First-principles data

corrosive sublimate (Pnma, #62), after r2SCAN+rVV10 structural relaxation
functional: an optimally tuned hybrid with spin-orbit coupling
theoretical minimum direct energy gap: 5.57 eV
experiment: optical gap 4.45 eV (300 K, optical absorption edge)

antifluorite dipotassium selenide
functional: optB88-vdW
volume per atom: 37 Å³ per atom
experiment: volume 37.69 Å³/atom (diffraction)

barium silver tin sulfide BaAg₂SnS₄ (I222, #23)
functional: HSEsol
theoretical minimum direct energy gap: 1.84 eV

cadmium tin diphosphide chalcopyrite
functional: r2SCAN, corrected for spin-orbit coupling
theoretical minimum direct energy gap: 0.78 eV
experiment: band gap 1.17 eV

PdH (Fm-3m)
functional: HSEsol
aggregate shear modulus: 49.9 GPa
aggregate Young's modulus: 139 GPa
ν_iso: 0.389
elastic stiffness c11: 246 GPa
elastic stiffness c12: 190 GPa
elastic stiffness c13: 190 GPa

dioptase (CuSiO₃·H₂O)
functional: B3LYP
enthalpy of formation: -1.7 eV per atom
experiment: formation enthalpy -324.8 kcal/mol for CuSiO3(H2O) (dioptase)

Na₃MoO₄Cl (P4/nmm, #129)
functional: DFT-HSE06
theoretical electronic band gap: 6.1 eV

RbPSe₆ (Pca2₁, #29)
functional: HSE06+D3
volume per atom: 27 Å³ per atom
experiment: volume 28.92 Å³/atom (293 K, diffraction)

TmNi2B2C (I4/mmm)
functional: rVV10
remark: 4f moments left out
total magnetic moment per atom: 0.0 μB per atom

cubic Laves phase HfCo₂
functional: PET-OMat (a learned potential that was trained on PBE), at its own relaxed structure and not DFT's
enthalpy of formation: -0.4 eV per atom
experiment: formation enthalpy -118 kJ/mol (by direct synthesis calorimetry)

B3 beryllium monosulfide
functional: DFT-PBEsol
length of lattice vector a: 4.843 Å
experiment: a = 4.863 Å (zinc blende, 298 K, X-ray diffraction)

cubic cadmium(II) selenide (F4̄3m, #216)
functional: SCAN
elastic stiffness c33: 64.7 GPa
elastic stiffness c44: 23.8 GPa
elastic stiffness c66: 23.8 GPa

Rb₃Sb₂Br₉ (P3̄m1, #164), after r2SCAN+rVV10 structural relaxation
functional: HSE06 with spin-orbit coupling
theoretical electronic band gap: 2.2 eV
experiment: optical gap 2.48 eV

rock-salt AgCl (Fm-3m)
functional: revPBE+D3
speed of sound for longitudinal waves: 3.19 km/s
transverse sound velocity v_t: 1.14 km/s
T_Debye: 131 K
experiment: longitudinal speed of sound 3.114 km/s (rock salt, 295 K, Hill average of single-crystal elastic constants, ultrasonic pulse), transverse speed of sound 1.206 km/s (rock salt, 300 K, Hill average of single-crystal constants, ultrasonic pulse), Debye temperature 183 K (298 K, calorimetric, fitted to room-temperature data)

copper(II) oxysulfate (C2/m, #12)
functional: vdW-DF2
length of lattice vector a: 9.586 Å
lattice parameter b: 6.563 Å
c-axis lattice parameter: 7.867 Å
β angle: 122.73 degrees
experiment: a = 9.37, b = 6.319, c = 7.639 Å (on the paper's own axes)

cobaltosic oxide (Fd3̄m, #227)
functional: r2SCAN0
aggregate shear modulus: 96.0 GPa
aggregate Young's modulus: 251 GPa
ν_iso: 0.309
elastic stiffness c11: 305 GPa
elastic stiffness c12: 176 GPa
elastic stiffness c13: 176 GPa
experiment: shear modulus 83.7 GPa (polycrystal, 295 K, resonant ultrasound spectroscopy), Young's modulus 219 GPa (polycrystal, 295 K, resonant ultrasound spectroscopy), Poisson's ratio 0.308 (polycrystal, 295 K, resonant ultrasound spectroscopy)

Ba6BiB3S12 (P21/c)
functional: HSE06+D3
volume per atom: 24 Å³ per atom
experiment: volume 25.68 Å³/atom (293 K, diffraction)

mercury(II) sulfate (Pmn2₁, #31)
functional: HSE06, corrected for spin-orbit coupling
theoretical electronic band gap: 3.2 eV
experiment: band gap 4.13 eV (298 K, UV-Vis-NIR transmittance)

barium europium zinc oxide BaEu₂ZnO₅ (Pnma, #62)
functional: PBE+D3
length of lattice vector a: 12.514 Å
lattice parameter b: 5.778 Å
c-axis lattice parameter: 7.212 Å
experiment: a = 7.179, b = 12.536, c = 5.791 Å (orthorhombic green phase (BaY2CuO5 type), (Pbnm setting, x-ray powder Rietveld refinement, on the paper's own axes)

CsCl-type NiGa
functional: optB88-vdW
volume per atom: 12 Å³ per atom
experiment: volume 12.09 Å³/atom (diffraction)

NbSe3 (P21/m)
functional: DFT-r2SCAN
aggregate Young's modulus: 49.5 GPa
ν_iso: 0.239
elastic stiffness c12: 10.7 GPa
elastic stiffness c13: 16.6 GPa
elastic stiffness c33: 73.1 GPa
experiment: Young's modulus 250 GPa (298 K, along chain axis, vibrating reed)

hercynite (ferrous aluminate)
functional: B3LYP
volume per atom: 10 Å³ per atom
experiment: volume 9.69 Å³/atom (diffraction)

h-terbium indate
functional: r2SCANh
length of lattice vector a: 6.296 Å
c-axis lattice parameter: 12.253 Å
experiment: a = 6.309, c = 12.307 Å (273 K, diffraction)

iron(III) oxychloride (Pmmn, #59)
functional: r2SCAN+D4
enthalpy of formation: -1.5 eV per atom
experiment: formation enthalpy -407.1 kJ/mol (298 K)